CaPtCu (Imma, no. 74), (001) slab; r2SCAN+rVV10; surface energy γ 1.37 J m⁻²
zinc-blende BeSe (F-43m); DFT-HSE06; cell volume per atom 17.1 Å³/atom
InSbS2 (R-3m, no. 166); r2SCAN+rVV10; theoretical density 5.08 g/cm3; ΔE vs. competing phases 107 meV per atom; E_coh per atom 3.35 eV atom⁻¹; DOS(EF) 0.15 per eV per atom
Cs2Bi4Se7 (P21/m, no. 11); DFT-r2SCAN; cell volume per atom 34.0 Å³/atom
Y3Pt2Zn3 (Cmcm), (001) surface; DFT-r2SCAN; work function 3.95 eV
Sr5Ta4O15 (P-3c1, no. 165); DFT-HSE06; computed band gap Eg 4.93 eV [lab value: Sr5Ta4O15 (hexagonal, P-3m1): band gap = 4.75 eV (powder)]
Th2Cu2Tl (Cmmm, no. 65); DFT-r2SCAN; theoretical density 11.33 g/cm3; ΔE vs. competing phases -11 meV per atom; E_coh per atom 4.58 eV atom⁻¹; DOS(EF) 0.84 per eV per atom
Ga3O3N (Ima2, no. 46); DFT-r2SCAN; ΔEf -1.59 eV atom⁻¹
In4Te3 (Pnnm), interstitial Na; the study of a defect (r2SCAN+rVV10, against HSE06's band edges); defect formation enthalpy at mid-gap EF under the growth conditions most favourable to the defect 0.86 eV; formation energy of the interstitial with the Fermi level at midgap, referenced to the pure element -0.45 eV
ThCoGa (P-62m, no. 189); DFT-r2SCAN; transport spin polarization (negative if minority spins dominate) 0.00 %; minimum plasma energy ħω_p over all directions 2.63 eV; largest principal plasma frequency 3.65 eV; resistivity–mean free path product 17.8 10⁻¹⁶ Ω m²; ρ0λ along the optimal transport axis 12.5 10⁻¹⁶ Ω m²; resistivity × electron MFP, worst axis 22.5 10⁻¹⁶ Ω m²
Ho3CrO6 (R-3, no. 148); DFT-HSE06 (remark: 4f levels left out); computed Eg^dir 5.07 eV
Mn16MoSi15O48 (P1, no. 1); r2SCAN+U; compression modulus 95 GPa
Ti3O (P-31c, no. 163); DFT-r2SCAN; elastic shear modulus 52 GPa; Young's modulus 142 GPa
AgScSe2 (P-3m1, no. 164); a fit to the RPA's screening (on r2SCAN's bands); screening parameter 1.30 Å⁻¹
cubic CaTiO3 (Pm-3m); DFT-HSE06; computed band gap Eg 3.41 eV [lab value: CaTiO3 (orthorhombic perovskite, Pnma): band gap = 3.5 eV]
Ca2V2O7 (P-1); GW (G0W0 from r2SCAN); computed band gap Eg 5.17 eV [lab value: band gap = 2.67 eV (powder, UV-visible absorption edge)]
AcSBr (P21/c, no. 14); DFT-HSE06; computed band gap Eg 4.26 eV
BaSm2PtO5 (P4/mbm, no. 127); DFT-r2SCAN; cell volume per atom 14.7 Å³/atom [lab value: volume = 14.64 Å³/atom (diffraction)]
YZr2P3 (Immm); DFT-r2SCAN; theoretical density 5.11 g/cm3; E_coh per atom 5.89 eV atom⁻¹; DOS(EF) 0.345 per eV per atom
Ti2Sn3O10 (Cmm2, no. 35); HSE06 with spin-orbit coupling where it matters, over all directions; conduction-band effective mass 1.66 m₀
Mn5Ni8Sn3 (R-3m, no. 166); DFT-r2SCAN; elastic shear modulus 40 GPa; Young's modulus 109 GPa
Cu2HgSnTe2Se2 (C2); r2SCAN+rVV10; ΔEf -0.23 eV atom⁻¹
PtSi64 (R-3m, no. 166), He_i defect; DFT-r2SCAN; binding energy for single-He insertion -1.05 eV; volume change on inserting one He atom 3.9 Å^3; ΔM_tot of the cell on adding one He atom 0.00 μB
Ho2Rh3In (R-3m, no. 166); DFT-r2SCAN; ΔEf -0.78 eV atom⁻¹
cotunnite (PbCl2); r2SCAN+rVV10; elastic shear modulus 13 GPa; Young's modulus 34 GPa [lab value: shear modulus = 10.24 GPa (orthorhombic, single crystal, 298 K, isotropic Hill average from single-crystal elastic constants, Brillouin scattering)]
Ba2PbO3 (P-1); DFT-r2SCAN; ΔEf -2.28 eV atom⁻¹
Hf2Te (C2/m); DFT-PBEsol; cell volume per atom 23.1 Å³/atom
Cd3BeTe4 (P-43m, no. 215); HSE06+D3; ΔEf -0.43 eV atom⁻¹
Ca2PbO4 (Pbam, no. 55); DFT-HSE06; computed Eg^dir 3.07 eV; computed electronic band gap Eg with SOC included 2.79 eV [lab value: band gap = 2.94 eV (orthorhombic, powder)]
Sc2AsS (R-3m, no. 166), (10-14) slab; DFT-r2SCAN; ΔE_ads of undissociated NH3 at the r²SCAN level -0.94 eV
BiVO4 (Pbcn, no. 60), gap: HSE06, wavelength: 589, thickness: 500; HSE06 (with r2SCAN's spin-orbit coupling added); computed electronic band gap Eg with SOC included 3.57 eV; computed direct–fundamental bandgap difference ΔEg with spin-orbit coupling (SOC) 0.00 eV
double perovskite Sr2ScSbO6 (P21/c, no. 14), (11-1) slab; DFT-r2SCAN; surface energy γ 1.33 J m⁻²